Within DFT-r2SCAN, MgTi2O5 (space group P2_1, #4) is found to have a volume of 11.3 Å³/atom. Experiment gives MgTi2O5 (Cmcm) a volume of 11.37 Å³/atom (diffraction). C6H12CaCoO12 (space group C2/c, #15) was studied in r2SCAN+U+rVV10, where its volume equals 8.9 Å³/atom. In the lab, it shows a volume of 9.33 Å³/atom (298 K, diffraction). La2MgPd3Sb4 (space group P-4m2, #115) was studied in DFT-r2SCAN, where its volume equals 23.7 Å³/atom. Within DFT-r2SCAN, CaInGa2 (space group P4/mmm, #123) is found to have a volume of 21.8 Å³/atom. PbBiBS4 (space group P21) was studied in r2SCAN+rVV10, where its volume equals 23.3 Å³/atom. Within r2SCAN+U, Pb2MnNpO6 (space group P2_1/c, #14) is found to have a volume of 14.2 Å³/atom. CaLaAuGe (space group F-43m, #216) was studied in DFT-r2SCAN, where its volume equals 25.4 Å³/atom. LaCo2C2 (space group I4/mmm, #139) was studied in DFT-r2SCAN, where its volume equals 12.1 Å³/atom. SrFe2C2 (space group I4/mmm, #139) was studied in DFT-r2SCAN, where its volume equals 13.0 Å³/atom. Within DFT-r2SCAN, ZnCr2O7 (space group P21) is found to have a volume of 16.0 Å³/atom. Within r2SCAN+rVV10, C18H12MnN2O4 (space group P-1, #2) is found to have a volume of 10.6 Å³/atom. Ag3RuCl8 (space group C222, #21) was studied in r2SCAN+rVV10, where its volume equals 23.9 Å³/atom.